Calculated properties

ordered Hf0.5Ti0.5WO4 [#65], +0.5% strain applied along the [001] axis by r2SCAN meta-GGA -> lattice parameter a 6.677 angstrom, cell parameter along the b axis 6.894 angstrom, unit cell dimension c 5.931 angstrom, crystallographic density D_x 8.784 g cm⁻³, avg. NN distance r_NN 1.994 angstrom, minimum first-shell distance around Hf 2.049 angstrom
Cd6SSe5 [Cm] by GGA-PBE -> lattice parameter a 16.05 angstrom, cell parameter along the b axis 4.343 angstrom, unit cell dimension c 10.34 angstrom, crystallographic density D_x 5.266 g cm⁻³, avg. NN distance r_NN 2.639 angstrom, lattice parameter β (conventional cell) 105.4 degrees
As2 Cl2 Cr1 Ta1 [#187] by rev-vdW-DF2 -> lattice parameter a 3.094 angstrom, unit cell dimension c 27.24 angstrom, crystallographic density D_x 6.670 g cm⁻³, avg. NN distance r_NN 2.499 angstrom
Al2 Ni1 Ru1 [#65] by GGA-PBEsol -> lattice parameter a 5.736 angstrom, cell parameter along the b axis 11.56 angstrom, unit cell dimension c 3.025 angstrom, crystallographic density D_x 7.078 g cm⁻³, avg. NN distance r_NN 2.509 angstrom
CdZnTe2 [P3m1] by GGA-PBEsol -> lattice parameter a 4.422 angstrom, unit cell dimension c 7.325 angstrom, crystallographic density D_x 5.798 g cm⁻³, avg. NN distance r_NN 2.679 angstrom
Co5Pd3 [Pm], +1% biaxial strain in the (100) plane by GGA-PBEsol -> lattice parameter a 4.465 angstrom, cell parameter along the b axis 2.627 angstrom, unit cell dimension c 8.383 angstrom, crystallographic density D_x 10.37 g cm⁻³, avg. NN distance r_NN 2.474 angstrom, minimum first-shell distance around Pd 2.542 angstrom
Al1 As4 In6 Sb3 [#160], +2% equibiaxial strain in (0001) by GGA-PBE -> lattice parameter a 4.563 angstrom, unit cell dimension c 75.84 angstrom, crystallographic density D_x 5.030 g cm⁻³, avg. NN distance r_NN 2.710 angstrom, minimum first-shell distance around As 2.675 angstrom, maximum first-shell As–neighbour separation r_max 2.755 angstrom
Ge2 Te5 Ti2 [#164], +0.75% equibiaxial strain in (11-20) by rev-vdW-DF2 -> lattice parameter a 3.830 angstrom, unit cell dimension c 18.68 angstrom, crystallographic density D_x 6.185 g cm⁻³, avg. NN distance r_NN 2.824 angstrom, minimum first-shell distance around Ge 2.916 angstrom, maximum first-shell Ge–neighbour separation r_max 2.919 angstrom
Ge1 N4 Sn2 [#11] by GGA-PBE -> lattice parameter a 8.627 angstrom, cell parameter along the b axis 3.344 angstrom, unit cell dimension c 8.694 angstrom, crystallographic density D_x 5.556 g cm⁻³, avg. NN distance r_NN 1.939 angstrom, lattice parameter β (conventional cell) 119.2 degrees
ordered Hf0.25Zr0.75N [#187], -0.75% equibiaxial strain in (0001) by GGA-PBEsol -> lattice parameter a 3.130 angstrom, unit cell dimension c 10.89 angstrom, crystallographic density D_x 9.130 g cm⁻³, avg. NN distance r_NN 2.257 angstrom, minimum first-shell distance around Hf 2.245 angstrom, maximum first-shell Hf–neighbour separation r_max 2.245 angstrom
Ge3 Ti5 [#193], -1% equibiaxial strain in (0001) by GGA-PBEsol -> lattice parameter a 7.426 angstrom, unit cell dimension c 5.173 angstrom, crystallographic density D_x 6.148 g cm⁻³, avg. NN distance r_NN 2.555 angstrom, minimum first-shell distance around Ge 2.545 angstrom, maximum first-shell Ge–neighbour separation r_max 3.053 angstrom; vs observed: unstrained Ge3 Ti5 (D8_8, P63/mcm): a = 7.54, c = 5.22 Å
Bi2 O2 Se1 [#139] by GGA-PBEsol -> lattice parameter a 3.871 angstrom, unit cell dimension c 12.14 angstrom, crystallographic density D_x 9.656 g cm⁻³, avg. NN distance r_NN 2.502 angstrom; vs observed: a = 3.891, c = 12.213 Å (diffraction)
B3 O10 Sb1 Zn4 [#8], +2% strain applied along the [100] axis by GGA-PBE -> lattice parameter a 8.161 angstrom, cell parameter along the b axis 16.32 angstrom, unit cell dimension c 3.388 angstrom, crystallographic density D_x 4.404 g cm⁻³, avg. NN distance r_NN 1.589 angstrom, minimum first-shell distance around B 1.377 angstrom
Cd1 O3 Zn2 [#44], +1.5% equibiaxial strain in (100) by GGA-PBE -> lattice parameter a 3.318 angstrom, cell parameter along the b axis 10.35 angstrom, unit cell dimension c 4.887 angstrom, crystallographic density D_x 5.763 g cm⁻³, avg. NN distance r_NN 2.050 angstrom, minimum first-shell distance around Zn 2.010 angstrom
As3 Cd4 Cs1 [#123] by GGA-PBE -> lattice parameter a 4.582 angstrom, unit cell dimension c 11.04 angstrom, crystallographic density D_x 5.785 g cm⁻³, avg. NN distance r_NN 2.912 angstrom; vs observed: a = 4.499, c = 10.787 Å (200 K, diffraction)
Cr9 Mg2 Sm1 [#127] by GGA-PBE -> lattice parameter a 8.299 angstrom, unit cell dimension c 5.143 angstrom
tetragonal BaSnF4, +2% strain applied along the [110] axis by PBE+D3(BJ) -> lattice parameter a 4.428 angstrom, unit cell dimension c 10.79 angstrom, crystallographic density D_x 5.215 g cm⁻³, avg. NN distance r_NN 2.345 angstrom, minimum first-shell distance around F 2.090 angstrom, maximum first-shell F–neighbour separation r_max 2.642 angstrom; vs observed: unstrained BaSnF4 (tetragonal, P4/nmm): a = 4.356, c = 11.289 Å, density = 5.15 g/cm³ (X-ray density)
epsilon-Bi2O3 [Pccn], -1% biaxial strain in the (100) plane by GGA-PBEsol -> lattice parameter a 4.991 angstrom, cell parameter along the b axis 12.51 angstrom, unit cell dimension c 5.539 angstrom, crystallographic density D_x 8.947 g cm⁻³, avg. NN distance r_NN 2.129 angstrom, minimum first-shell distance around Bi 2.111 angstrom; vs observed: Bi2O3 (Pccn): a = 4.955, b = 12.73, c = 5.585 Å (293 K, diffraction, on the paper's own axes); unstrained Bi2O3 (α, P21/c): density = 9.39 g/cm³
ordered Cs0.5Rb0.5BaI3 [#123], at p = 2 GPa by GGA-PBEsol -> lattice parameter a 6.391 angstrom, unit cell dimension c 12.78 angstrom, crystallographic density D_x 3.989 g cm⁻³, avg. NN distance r_NN 3.457 angstrom, average distance from the Ba site to its 6 nearest neighbors 3.196 angstrom
Ag1 Cu2 Sn1 [#160] by r2SCAN meta-GGA -> lattice parameter a 4.460 angstrom, unit cell dimension c 22.02 angstrom, crystallographic density D_x 9.291 g cm⁻³, avg. NN distance r_NN 2.627 angstrom, minimum first-shell distance around Cu 2.572 angstrom, maximum first-shell Cu–neighbour separation r_max 3.254 angstrom
ordered Sc0.5In0.25Al0.25N [#12], +2.4% strain applied along the [100] axis by GGA-PBE -> lattice parameter a 10.60 angstrom, cell parameter along the b axis 3.177 angstrom, unit cell dimension c 5.500 angstrom, crystallographic density D_x 5.263 g cm⁻³, avg. NN distance r_NN 2.173 angstrom, minimum first-shell distance around In 2.251 angstrom
As1 O6 Pb1 Sb1 [#149], +2% equibiaxial strain in (0001) by GGA-PBE -> lattice parameter a 5.290 angstrom, unit cell dimension c 5.403 angstrom, crystallographic density D_x 6.338 g cm⁻³, avg. NN distance r_NN 1.993 angstrom, minimum first-shell distance around Pb 2.604 angstrom, maximum first-shell Pb–neighbour separation r_max 2.604 angstrom
hcp Ir [P63/mmc], at 5 GPa by r2SCAN meta-GGA -> lattice parameter a 2.724 angstrom, unit cell dimension c 4.412 angstrom, crystallographic density D_x 22.52 g cm⁻³, avg. NN distance r_NN 2.709 angstrom, minimum first-shell distance around Ir 2.709 angstrom, maximum first-shell Ir–neighbour separation r_max 2.724 angstrom; vs observed: Ir (Fm-3m) at ambient pressure: density = 22420 kg/m³, or 22.42 g/cm³ (at STP)
Sc3Al2N5 [C2/m] by GGA-PBE -> lattice parameter a 9.627 angstrom, cell parameter along the b axis 4.415 angstrom, unit cell dimension c 6.791 angstrom, crystallographic density D_x 4.136 g cm⁻³, avg. NN distance r_NN 2.090 angstrom, lattice parameter β (conventional cell) 133.9 degrees
Al1 As4 Ga5 P2 [#146], at p = 4 GPa by GGA-PBEsol -> lattice parameter a 6.711 angstrom, unit cell dimension c 19.19 angstrom, crystallographic density D_x 4.907 g cm⁻³, avg. NN distance r_NN 2.359 angstrom, minimum first-shell distance around Ga 2.333 angstrom, maximum first-shell Ga–neighbour separation r_max 2.423 angstrom
Mn2 Sb2 Yb1 [#164], -3% equibiaxial strain in (0001) by GGA-PBEsol -> lattice parameter a 4.216 angstrom, unit cell dimension c 7.475 angstrom, crystallographic density D_x 7.596 g cm⁻³, avg. NN distance r_NN 2.684 angstrom, minimum first-shell distance around Mn 2.582 angstrom, maximum first-shell Mn–neighbour separation r_max 2.864 angstrom; vs observed: unstrained Mn2 Sb2 Yb1 (P-3m1): a = 4.524, c = 7.441 Å (300 K, powder XRD)
Ru7 Ta5 Ti2 [#123], +0.75% equibiaxial strain in (001) by GGA-PBEsol -> lattice parameter a 3.067 angstrom, unit cell dimension c 22.58 angstrom, crystallographic density D_x 13.35 g cm⁻³, avg. NN distance r_NN 2.678 angstrom, minimum first-shell distance around Ta 2.665 angstrom, maximum first-shell Ta–neighbour separation r_max 3.346 angstrom
CaHgPbSe3 [P-6] by GGA-PBE -> lattice parameter a 7.494 angstrom, unit cell dimension c 4.519 angstrom, crystallographic density D_x 5.174 g cm⁻³, avg. NN distance r_NN 2.893 angstrom
B1 C1 Ta4 [#97] by r2SCAN meta-GGA -> lattice parameter a 5.672 angstrom, unit cell dimension c 4.933 angstrom, crystallographic density D_x 15.63 g cm⁻³, avg. NN distance r_NN 2.441 angstrom
C5 Hf1 W1 Zr3 [#160], -1.5% strain applied along the [11-20] axis by GGA-PBEsol -> lattice parameter a 3.233 angstrom, unit cell dimension c 39.93 angstrom, crystallographic density D_x 9.678 g cm⁻³, avg. NN distance r_NN 2.263 angstrom, minimum first-shell distance around Hf 2.270 angstrom, maximum first-shell Hf–neighbour separation r_max 2.312 angstrom
Pb2SnSeTe2 [Cm], -2.25% biaxial strain in the (100) plane by r2SCAN meta-GGA -> lattice parameter a 23.82 angstrom, cell parameter along the b axis 4.393 angstrom, unit cell dimension c 7.709 angstrom, crystallographic density D_x 7.549 g cm⁻³, avg. NN distance r_NN 3.051 angstrom, minimum first-shell distance around Se 2.967 angstrom
ordered Si0.5Ge0.25Sn0.25 [#156], +1.5% strain applied along the [0001] axis by r2SCAN meta-GGA -> lattice parameter a 4.063 angstrom, unit cell dimension c 13.66 angstrom, crystallographic density D_x 4.208 g cm⁻³, avg. NN distance r_NN 2.482 angstrom, minimum first-shell distance around Ge 2.467 angstrom, maximum first-shell Ge–neighbour separation r_max 2.569 angstrom